| formula | symmetry | system | functional | computed bandgap [eV] | experiment |
|---|---|---|---|---|---|
| rhombohedral GaGePb | R-3m | - | optPBE-vdW | 0.00 | - |
| tetragonal Nb2MoAl | P42/mmc | - | HSE06 | 0.00 | - |
| orthorhombic GaAl2N3 | Imm2 | at the lattice parameters of ScAl2N3 | HSE06 | 3.88 | GaAl2N3 (alloy, P63mc): band gap = 4.87 eV (film, optical transmittance and reflectance) |
| orthorhombic IrPdGeSi | Pmn21 | - | r2SCAN | 0.00 | - |
| InAl2GaO6 | Cm | - | HSE06 | 4.51 | - |
| trigonal Ga2Al2P3N | P3m1 | - | HSE06 | 0.23 | - |
| orthorhombic Sc2InGaN4 | Amm2 | [100] axis strained uniaxially by -1.2% | PBE0 | 3.25 | - |
| rhombohedral Cu2AgB | R3m | at the lattice parameters of Pd2AgB | HSE06 | 0.00 | - |
| orthorhombic Ta2Al | Fmmm | at the lattice parameters of Mo2Al | LDA (VWN) | 0.00 | unstrained Ta2Al (P42/mnm): band gap = 0 eV (metallic, no gap) |
| tetragonal SiO2 | I41/amd | at the lattice parameters of GeO2 | LDA | 3.82 | unstrained SiO2 (phase not stated): band gap = 9.0 eV (indirect) |
| rhombohedral Sr2PtPd3 | R-3m | biaxially strained by +1.6% in the (10-10) plane | HSE06 | 0.00 | - |
| rhombohedral MgZn4SSe4 | R3m | at the lattice parameters of CdZn4SSe4 | HSE06 | 2.51 | - |
| Al2PAs | Pmc21 | - | mBEEF | 2.23 | - |
| monoclinic HfTiN2Br2 | P2/m | - | HSE06+D3(BJ) | 1.74 | - |
| hexagonal YSeF | P63mc | - | HSE06 | 3.52 | - |
| hexagonal BaHgO2 | P63/mmc | - | DD-RSH-CAM+SOC | 5.54 | - |
| monoclinic Ga4SeS3Te2 | Cm | - | DSH | 3.37 | - |
| monoclinic Y3Tl3S3TeSe2 | Cm | - | HSE06 | 1.89 | - |
| CsSnTe3 | P-1 | - | TASK | 1.20 | - |
| tetragonal CsNaLiTaS4 | I-4 | P = 2 GPa | SCAN0 | 4.52 | - |
| trigonal Ga6N5P | P31m | - | r2SCAN0 | 3.45 | - |
| trigonal Y3PTe2 | P-3m1 | - | PBEsol | 0.00 | - |
| MgZn2S2Te | P3m1 | - | HSE06 | 1.50 | - |
| cubic IrRhCdIn | F-43m | - | rSCAN | 0.00 | - |